{"formula": "Al4TiO8", "sg": "C2/m", "xc": "r2SCANh", "volume [Å³ per atom]": 10.1}
{"formula": "Ag2CuMnO4", "sg": "C2/m", "xc": "r2SCAN+U", "bulk modulus [GPa]": 131}
{"formula": "Ho2Ga3Si", "sg": "P6/mmm", "xc": "r2SCAN", "volume [Å³ per atom]": 19.7}
{"formula": "CrF3", "sg": "R-3c", "xc": "r2SCAN+U", "energy of formation [eV per atom]": -3.04, "experiment": "formation enthalpy -277 kcal/mol (298 K)"}
{"formula": "Ba2YInSe5", "sg": "Cmc2_1", "xc": "r2SCAN+rVV10", "lattice thermal conductivity in its best direction at 300 K by the Boltzmann equation in r2SCAN [W/(m K)]": 2.93}
{"formula": "Al8SiO14", "sg": "Cm", "case": "temperature: 300", "xc": "Boltzmann equation in r2SCAN", "mean lattice thermal conductivity in r2SCAN at 300 K [W/(m K)]": 16.81, "lattice thermal conductivity in its worst direction at 300 K by the Boltzmann equation in r2SCAN [W/(m K)]": 9.58, "ratio of the best direction's lattice thermal conductivity to the worst's at 300 K by the Boltzmann equation in r2SCAN": 3.18, "mean width of the phonons, as a share of their frequency, at 300 K by the Boltzmann equation in r2SCAN [%]": 0.90, "share of the lattice thermal conductivity that is tunnelling between modes at 300 K by the Boltzmann equation in r2SCAN [%]": 4.00}
{"formula": "Cu5Ag (103)", "sg": "P4/mmm", "xc": "r2SCAN", "surface energy [J/m²]": 1.37}
{"formula": "Y4In4O11", "sg": "P1", "xc": "r2SCAN", "electronic permittivity by r2SCAN": 5.17}
{"formula": "Ni2In3", "sg": "P-3m1", "case": "(01-11) surface, no spin", "xc": "r2SCAN", "work function [eV]": 4.22}
{"formula": "SrTe2", "sg": "I4/mcm", "xc": "r2SCAN", "lattice thermal conductivity along a at 300 K by the Boltzmann equation in r2SCAN [W/(m K)]": 1.78, "lattice thermal conductivity along b at 300 K by the Boltzmann equation in r2SCAN [W/(m K)]": 1.78, "lattice thermal conductivity along c at 300 K by the Boltzmann equation in r2SCAN [W/(m K)]": 1.49, "free path beyond which half of the heat is carried at 300 K by the Boltzmann equation in r2SCAN [nm]": 12.1, "mean lattice thermal conductivity with one isotope of each element at 300 K by the Boltzmann equation in r2SCAN [W/(m K)]": 1.70, "share of the heat-carrying phonons' scattering that is by four-phonon collisions at 300 K by the Boltzmann equation in r2SCAN [%]": 8.4}
{"formula": "Pb8Ti8O23", "sg": "Pm", "xc": "r2SCAN", "bulk modulus [GPa]": 64}
{"formula": "CaPd8", "sg": "I4/mmm", "xc": "r2SCAN", "volume [Å³ per atom]": 15.8}
{"formula": "Sc4TiN5 (110)", "sg": "I4/mmm", "xc": "r2SCAN", "work function [eV]": 2.61}
{"formula": "ZrPd6Zn", "sg": "P4/mmm", "xc": "r2SCAN", "density [g/cm³]": 10.77, "energy above competing phases [meV/atom]": 10, "cohesive energy [eV/atom]": 4.59, "states at Fermi level [per eV per atom]": 0.52}
{"formula": "Ti5Si3", "sg": "P6_3/mcm", "xc": "r2SCAN", "energy of formation [eV per atom]": -0.80, "experiment": "formation enthalpy -580 kJ/mol (298 K)"}
{"formula": "BaAg3Al2", "sg": "Cmcm", "xc": "r2SCAN+rVV10", "volume [Å³ per atom]": 22.0}
{"formula": "PTeO5", "sg": "Pnma", "xc": "r2SCAN", "density [g/cm³]": 4.37, "energy above competing phases [meV/atom]": 63, "cohesive energy [eV/atom]": 4.39, "states at Fermi level [per eV per atom]": 0.09}
{"formula": "BaSiP2", "sg": "C2/c", "xc": "r2SCAN", "shear modulus [GPa]": 34, "Young's modulus [GPa]": 84}
{"formula": "TaIr8", "sg": "I4/mmm", "xc": "r2SCAN", "net moment [μB per atom]": 0.00}
{"formula": "LaMg2P2", "sg": "P-3m1", "xc": "r2SCAN, from the elastic constants", "longitudinal sound speed of a polycrystal [km/s]": 6.12, "shear sound speed of a polycrystal [km/s]": 3.63, "Debye temperature from the elastic constants [K]": 423}
{"formula": "ScTi4N4", "sg": "I4/m", "xc": "G0W0 from r2SCAN", "lifetime of electrons at 2 eV by G0W0 [fs]": 4.6, "inelastic mean free path of electrons at 2 eV by G0W0 [nm]": 0.82, "inelastic mean free path of electrons at 5 eV by G0W0 [nm]": 0.3, "lifetime of holes at 2 eV by G0W0 [fs]": 5.1, "inelastic mean free path of holes at 2 eV by G0W0 [nm]": 1.2}
{"formula": "HfTaN", "sg": "P-3m1", "case": "spin-orbit: if heavy", "xc": "the bands' velocities (r2SCAN, with PBEsol's spin-orbit correction)", "plasma energy in r2SCAN, with any correction for spin-orbit coupling [eV]": 2.12}
{"formula": "TlPr3O6", "sg": "Cmc2_1", "xc": "HSE06", "remark": "4f levels left out", "theoretical least direct gap [eV]": 3.18}
{"formula": "SrAu3Ga4", "sg": "P4/mmm", "xc": "Ziman's formula (on r2SCAN's electron-phonon coupling, with PBEsol's spin-orbit correction)", "rise of the phonon-limited resistivity with temperature at 300 K in r2SCAN, with any correction for spin-orbit coupling [% per K]": 0.344}
{"formula": "NaAgGa2O4", "sg": "P-3m1", "xc": "r2SCANh", "static permittivity": 10.0}
{"formula": "In2TeS2", "sg": "I4_1md", "xc": "r2SCAN", "electronic permittivity by r2SCAN": 5.52}
{"formula": "Zn2(BO3)(OH)", "sg": "P2_1", "xc": "DD-RSH-CAM with spin-orbit coupling", "theoretical band gap [eV]": 7.66, "experiment": "band gap 5.33 eV (powder, 295 K, diffuse reflectance)"}
{"formula": "LuFe4Al8", "sg": "I4/mmm", "xc": "r2SCAN", "energy of formation [eV per atom]": -0.38}
{"formula": "CaMg4Ir", "sg": "Pmma", "xc": "r2SCAN", "mean ε2 of the transitions between bands from 800 to 2500 nm": 43.1, "mean absorption of a small sphere in water from 700 to 1350 nm [μm² per μm³]": 4.5, "mean absorption of a small sphere in water from 400 to 700 nm [μm² per μm³]": 25.5}
{"formula": "TmTa2Fe9", "sg": "R-3m", "xc": "r2SCAN", "bulk modulus [GPa]": 169}
{"formula": "Ga2GeSe", "sg": "I-42d", "xc": "G0W0 from r2SCAN (with r2SCAN's spin-orbit coupling added)", "theoretical least direct gap by G0W0 with spin-orbit coupling [eV]": 1.24, "theoretical excess of the least direct gap over the band gap by G0W0 with spin-orbit coupling [eV]": 0.00}
{"formula": "GaGeSe (0001)", "sg": "R-3m", "xc": "r2SCAN+rVV10", "surface energy [J/m²]": 0.13}